compound; symmetry; functional; volume per atom [Å3/atom]; expt.
GeSeS; P21/c, #14; r2SCAN+D4; 26.5; -
In2Te; P-3m1, #164; r2SCAN; 31.1; -
Ca2TiWO6; P21/c, #14; r2SCAN+U+rVV10; 11.5; -
SmFeAl4; Pmma; r2SCAN; 17.6; -
RbThF5; P21/c, #14; PBE0; 16.9; -
Sr2Ni; C2/m, #12; r2SCAN; 37.6; -
holmium ferrite; Pnma, #62; r2SCAN; 11.1; volume 11.22 Å³/atom (diffraction)
Hf4TiN5; R-3m; r2SCAN; 11.2; -
Li3Ni4SbO8; C2/m, #12; r2SCAN+U; 9.4; -
anhydrous magnesium oxalate; P21/c, #14; r2SCAN; 10.1; -
IrSbSe4; P21/c, #14; r2SCAN+rVV10; 23.6; -
Sc2SnC MAX phase; -; r2SCAN; 18.2; -
GdMnO3; Pnma; r2SCAN; 11.6; volume 11.59 Å³/atom (diffraction)
D019 Zr3Al; -; r2SCAN; 21.1; Zr3Al (Pm-3m): volume 21.18 Å³/atom (diffraction)
Ti3SnC2 MAX phase; P63/mmc; r2SCAN; 13.3; -
Zr3Bi2Sb; Cmcm, #63; r2SCAN+rVV10; 24.5; -